{"compound": "C₇H₇NO₂S₄", "space_group": "P2₁/c", "system": "at 1 GPa", "method": "HSE06+D3", "theoretical smallest direct gap [eV]": 2.195}
{"compound": "BNH₅Br", "space_group": "Cmc2₁", "method": "PBEsol+D3", "theoretical smallest direct gap [eV]": 5.272}
{"compound": "PbI2", "space_group": "Pnma", "method": "DD-r2SCANH", "theoretical smallest direct gap [eV]": 3.508, "experiment": "PbI2 (hexagonal, P-3m1): band gap = 2.3 eV (300 K, direct)"}
{"compound": "CdTiO3", "space_group": "Pnma", "system": "-1.6% uniaxial strain along [001]", "method": "GW (G0W0 from PBE)", "theoretical smallest direct gap [eV]": 3.662, "median energy of the optical transitions [eV]": 6.913, "experiment": "unstrained CdTiO3 (Pnma): band gap = 2.8 eV (powder, diffuse reflectance)"}
{"compound": "BeMg3S4", "space_group": "I-42m", "method": "DFT (r2SCAN)", "theoretical smallest direct gap [eV]": 3.993}
{"compound": "Ba₂ZnSeO₆", "space_group": "Fm-3m", "system": "+2.4% uniaxial strain along [001]", "method": "hybrid DFT (HSE06)", "theoretical smallest direct gap [eV]": 1.352, "energy relative to the unstrained cell [meV/atom]": 1.285, "uniaxial stress, positive in tension [GPa]": 1.491}
{"compound": "AgBi₃S₅", "space_group": "C2/m", "system": "+3% biaxial strain in the (100) plane", "method": "AM05", "theoretical smallest direct gap [eV]": 0.478, "experiment": "unstrained AgBi3S5 (C2/m): band gap = 0.6 eV (polycrystal, 295 K, diffuse reflectance absorption edge)"}
{"compound": "Li₂CuBiS₄", "space_group": "I-42m", "method": "DFT (r2SCAN)", "remark": "doubtful: the gap is so narrow that the bands may be crossed or inverted", "theoretical smallest direct gap [eV]": 0.122}
{"compound": "ZrSiSe₄", "space_group": "I4₁/a", "method": "MGGAC", "theoretical smallest direct gap [eV]": 1.115}
{"compound": "wurtz-kesterite Ag₂ZnSiS₄", "system": "-1.5% uniaxial strain along [010]", "method": "DFT-PBEsol", "theoretical smallest direct gap [eV]": 1.753, "experiment": "unstrained Ag2ZnSiS4 (Pc): optical gap = 3.28 eV"}
{"compound": "CaGeAs2", "space_group": "I-42d", "system": "at 0.5 GPa", "method": "DFT-PBEsol", "remark": "doubtful: the gap is so narrow that the bands may be crossed or inverted", "theoretical smallest direct gap [eV]": 0.546}
{"compound": "CH₃N₃O₂S", "space_group": "P-1", "system": "at 1.5 GPa", "method": "RS-DDH", "theoretical smallest direct gap [eV]": 7.488}
{"compound": "Cu₄Hg₂SiGeS₄Se₄", "space_group": "P1", "method": "N12-SX", "theoretical smallest direct gap [eV]": 1.052}
{"compound": "RhTeBr", "space_group": "R3m", "method": "DFT (LDA)", "theoretical smallest direct gap [eV]": 1.135}
{"compound": "AlPSe", "space_group": "P2₁/m", "method": "rev-vdW-DF2", "theoretical smallest direct gap [eV]": 0.782}
{"compound": "Bi₄Ge₃O₁₂ (bismuth orthogermanate)", "space_group": "I4/mmm", "system": "+4.5% uniaxial strain along [110], other dimensions held", "method": "rev-vdW-DF2", "remark": "doubtful: two programs disagree under rev-vdW-DF2", "theoretical smallest direct gap [eV]": 1.369, "experiment": "unstrained Bi4Ge3O12 (eulytite, I-43d): band gap = 4.1 eV (298 K, approximate value)"}
{"compound": "BiTaS4", "space_group": "Pnna", "method": "hybrid DFT (HSE06)", "theoretical smallest direct gap [eV]": 0.605, "median energy of the optical transitions [eV]": 2.671}
{"compound": "Y₃NbO₇", "space_group": "Cmcm", "system": "+0.8% biaxial strain in the (001) plane", "method": "GW (G0W0 from r2SCAN)", "theoretical smallest direct gap [eV]": 4.931}
{"compound": "Ga₂Al₈P₄Sb₅As", "space_group": "C2", "system": "+1% biaxial strain in the (001) plane", "method": "M06", "theoretical smallest direct gap [eV]": 1.863}
{"compound": "Ca₄Zr₃O₁₀", "space_group": "I4/mmm", "method": "N12", "theoretical smallest direct gap [eV]": 3.586}
{"compound": "C₅H₈Te₃", "space_group": "C2/c", "method": "DFT (LDA)", "theoretical smallest direct gap [eV]": 1.060}
{"compound": "Sc₃InAl₂N₆", "space_group": "Amm2", "system": "-2.4% uniaxial strain along [010]", "method": "hybrid DFT (HSE06)", "theoretical smallest direct gap [eV]": 1.885, "energy relative to the unstrained cell [meV/atom]": 6.238, "uniaxial stress, positive in tension [GPa]": -7.947}
{"compound": "C₆Al₂Cl₁₀N₂S₄", "space_group": "P-1", "method": "HSE06+D3", "theoretical smallest direct gap [eV]": 1.510}
{"compound": "wurtzite indium monophosphide", "system": "-1.6% biaxial strain in the (10-10) plane", "method": "RS-DDH", "theoretical smallest direct gap [eV]": 1.316, "experiment": "InP (P63mc): band gap = 1.42 eV (nanostructure, 300 K, photoluminescence)"}
{"compound": "Rb₂LiRhF₆", "space_group": "Fm-3m", "method": "hybrid DFT (HSE06)", "theoretical smallest direct gap [eV]": 4.439, "median energy of the optical transitions [eV]": 16.13}
{"compound": "C₁₈H₁₀Cl₂O₂S₂", "space_group": "P-1", "method": "HSE06+D3", "theoretical smallest direct gap [eV]": 2.077, "experiment": "optical gap = 2.08 eV (295 K, optical spectroscopy)"}
{"compound": "Ca3GeO", "space_group": "Imma", "system": "+0.75% uniaxial strain along [010]", "method": "MS-PBEl", "theoretical smallest direct gap [eV]": 0.315, "experiment": "Ca3GeO (Imma): optical gap = 0.8 eV (from a Tauc plot for a direct gap, at room temperature, by diffuse reflectance, on a pressed powder)"}
{"compound": "CSe₂ (carbon diselenide)", "space_group": "Pbcn", "method": "HSE06+D3", "theoretical smallest direct gap [eV]": 3.142, "hole mass (harmonic mean over directions) [m_e]": 0.935}
{"compound": "C₇H₉NO₂S", "space_group": "P1", "system": "+1.5% biaxial strain in the (100) plane, other dimensions held", "method": "revM11", "theoretical smallest direct gap [eV]": 10.59}
{"compound": "Ga₅Al₃Te₃Se₅", "space_group": "P3m1", "system": "at 2 GPa", "method": "evGW0@r2SCAN", "theoretical smallest direct gap [eV]": 1.874}
{"compound": "SiN₂", "space_group": "Pa-3", "system": "-2.4% uniaxial strain along [001]", "method": "hybrid DFT (HSE06)", "theoretical smallest direct gap [eV]": 7.377, "energy relative to the unstrained cell [meV/atom]": 10.82, "uniaxial stress, positive in tension [GPa]": -20.40}
{"compound": "Mg₃Y₂O₆", "space_group": "R3m", "method": "DFT-PBEsol", "theoretical smallest direct gap [eV]": 2.157}